First-principles data

* hexagonal GaP: vdW-DF-C09 atomic volume 20.7 Å3/atom; vs experiment: GaP (F-43m): volume 20.24 Å³/atom (diffraction)
* AuSbSSe in R3m, at 2 GPa: PBE+D3 (remark: doubtful) hole effective mass (harmonic mean over directions) 0.554 m0
* HfMoN2 in P-6m2: PBE elastic stiffness coefficient c13 159.2 GPa, elastic stiffness coefficient c33 612.2 GPa, elastic stiffness coefficient c44 170.7 GPa, VRH Poisson's ratio 0.244, longitudinal sound velocity vl (polycrystalline) 6.831 km/s, speed of sound (shear waves, polycrystal) 3.975 km/s
* PbZrO3 in Pm-3m, on the lattice of PbTiO3: PBEsol frequency of the lowest Γ-point optical mode (negative values denote imaginary frequencies) -218.4 cm⁻¹
* MgCd3S4 in Amm2: PBE atomic volume 25.3 Å3/atom
* ScInGa2O6 in R3, -1.2% uniaxial strain along [1-100]: PBEsol cell parameter along the c axis 14.08 angstrom, theoretical density 6.030 g/cm³, mean nearest-neighbour (NN) spacing 1.972 angstrom, minimum first-shell distance around Ga 1.938 angstrom, maximum distance from Ga to its first-shell neighbors 2.087 angstrom, mean lateral strain ε_lat 0.419 %
* SrPbRu2O6 in I-42m, +2% biaxial strain in the (110) plane: PBEsol εzz (z normal to the (110) plane) -1.599 %
* Ni: r2SCAN bulk elastic modulus 219 GPa; vs experiment: bulk modulus 190.3 GPa (mean of published measurements)